According to HSE, S6Se2Sn3Ti [C2] (at 0.5 GPa) has a calculated band-gap energy of 0.92 eV.
According to r²SCAN, Ag2Bi2S3Se3Sr2 [Pm] has a formation energy from the elements of -0.98 eV atom⁻¹.
According to PET-OMAD-S (machine-learned potential), MoGa2 intermetallic [P6222] has a bulk modulus B of 109 GPa.
At the MGGAC level, Rb3CrO4 [I-42m] shows a largest atomic spin magnetic moment of 0.942 Bohr magnetons.
At the GGA-PBEsol level, MgAg2SnS4 (magnesium silver tin sulfide) [I222] shows a volume of 22.1 A^3/atom.
At the r²SCAN level, CaP2GeO6 [R-3] (remark: doubtful: the cell's symmetry or starting geometry may have kept it from a lower structure) shows a Hill shear modulus of 21.95 GPa, an aggregate Young's modulus Y (VRH) of 59.43 GPa, an elastic stiffness constant C11 of 125.5 GPa, an elastic stiffness constant C12 of 68.52 GPa, an elastic stiffness constant C13 of 61.29 GPa and an elastic stiffness constant C33 of 58.82 GPa.
According to mBJ, AlBNP [C2/m] (at 15 GPa) has a hole effective mass mh* harmonically averaged over directions of 0.583 m0.
At the PBEsol0 level, La3AgO6 (lanthanum silver oxide) [P2/m] (on the lattice of La3CuO6) shows a calculated band-gap energy of 3.24 eV.
At the HSE06+D3 level, CIN [R3m] shows a volume of 28.2 A^3/atom.
At the GGA-PBEsol level, PuIn2 intermetallic [Fd-3m] (remark: doubtful) shows a formation energy from the elements of -0.26 eV atom⁻¹.
According to HSE06+D3, C6H4F4Br2P2 [P-1] (at 1.5 GPa) has a calculated band-gap energy of 3.44 eV.
According to SevenNet-l3i5 (machine-learned potential), Y5O [R-3m] has a lowest optical phonon frequency at Γ (imaginary shown as negative) of -250.4 cm⁻¹.
According to DFT-LDA, CrMoO6 (chromium molybdenum oxide) [P4/mmm] (at 2.5 GPa) has a mean density of states in a window of roughly ±0.2 eV centred on EF of 0.480 states/eV per atom.
According to DFT-LDA, AgNi2VS4 (silver nickel vanadium sulfide) [P-42m] (remark: doubtful: the smearing may have much effect on the result) has a mean density of states in a window of roughly ±0.2 eV centred on EF of 1.186 states/eV per atom and a largest atomic spin magnetic moment of 0.000 Bohr magnetons.
According to r²SCAN, Ti3Mo5 [P4/mmm] (on the lattice of Ti3Co5) has a mean density of states in a window of roughly ±0.2 eV centred on EF of 0.768 states/eV per atom, a Hill shear modulus of 97.18 GPa, an aggregate Young's modulus Y (VRH) of 270.1 GPa, an elastic stiffness constant C11 of 613.0 GPa, an elastic stiffness constant C12 of 270.4 GPa and an elastic stiffness constant C13 of 315.7 GPa.
According to MACE-MPA-0 (machine-learned potential), 2H-CrCuO2 (+0.75% biaxial strain in the (0001) plane) has a volume of 11.6 A^3/atom. In the lab, unstrained CrCuO2 (P63/mmc) shows a volume of 10.92 Å³/atom (diffraction).